| crystal | symmetry | system | measured | method | volume per atom [Å³ per atom] |
|---|---|---|---|---|---|
| Sr2CuO3 | Immm | - | volume = 14.54 Å³/atom (diffraction) | DFT-PBEsol | 14.3 |
| BaMgTi2O6 | Pmm2 | - | - | MACE-MPA-0+D3(BJ) (machine-learned potential) | 13.2 |
| WHf3O8 | C2/m | - | - | DFT-PBEsol | 12.1 |
| hcp Ag | - | -1.5% biaxial strain in the (11-20) plane | unstrained Ag (P63/mmc): volume = 17.81 Å³/atom (diffraction) | SCC-DFTB (tight binding) | 19.2 |